## SrHgPBr in Pmm2
PBE+D3(BJ) results
enthalpy of formation: -0.93 eV per atom

## Ga₂ScAlO₆ in R3
GGA-PBEsol results
remark: doubtful
m_h* (harmonic average over directions): 1.886 m0

## ordered Sc₀.₅Al₀.₅N in R3̄m, (101̄0) plane strained biaxially by +2.4%
GGA-PBE results
lattice constant a: 3.039 Å
lattice constant c: 30.50 Å
density ρ: 4.013 g/cm^3
⟨d_NN⟩: 2.118 Å
minimum first-shell distance around Al: 2.061 Å
d_max from Al to its first coordination shell: 2.170 Å

## ordered Sn₀.₅Ge₀.₅SSe in Pm, +2.4% strain applied along the [001] axis
PBE+D3(BJ) results
d_max from Se to its first coordination shell: 2.706 Å
average Poisson strain: -0.754 %

## ordered K₀.₅Na₀.₅CrSe₂ in C2/m, ferromagnetic
SCAN results
maximum local spin moment: 2.905 μ_B

## ReCoCuPb in F4̄3m, in the unit cell of MnCoCuPb
GGA-PBE results
electronic DOS in a window of about ±0.2 eV centered on the Fermi energy: 0.719 states/eV per atom
⟨v_F⟩: 2.852 10⁵ m/s
DOS spin polarization near E_F: 8.91 %
maximum local spin moment: 1.354 μ_B

## ZrReSe₃Te in P3m1, P = 6 GPa
r2SCAN+D3(BJ) results
average volume per atom: 21.6 Å³/atom

## HfSi3O8 in C2
SevenNet-l3i5+D3(BJ) (machine-learned potential) results
average volume per atom: 17.3 Å³/atom

## AlNbO₂Se₂ in Cmmm
GGA-PBEsol results
average volume per atom: 15.2 Å³/atom

## CaAgCoAs₂ in I4̄m2, (001) plane strained biaxially by -1.5%, remaining dimensions unchanged
SevenNet-l3i5 (machine-learned potential) results
E_strain: 4.059 meV per atom
average in-plane stress (tensile positive): -2.349 GPa

## fluorite-type cobalt disilicide, P = 4 GPa
GFN1-xTB (tight binding) results
average volume per atom: 13.4 Å³/atom
measured: CoSi2 (Fm-3m) at ambient pressure: volume 12.87 Å³/atom (diffraction)

## HfOHCl in Pmm2
GGA-PBE results
average volume per atom: 14.5 Å³/atom

## ordered Cd₀.₂Zn₀.₈S in R3m
mBJ results
m_h* (harmonic average over directions): 0.808 m0

## Zr₃VCN₃ in Amm2
SCAN results
remark: doubtful
average volume per atom: 11.6 Å³/atom

## GeSi4C5 in P3m1
r²SCAN results
enthalpy of formation: -0.21 eV per atom

## GeSi₅ in P3m1
PET-OMat-S (machine-learned potential) results
lowest Γ-point phonon frequency excluding acoustic modes (imaginary reported as negative): 87.42 cm⁻¹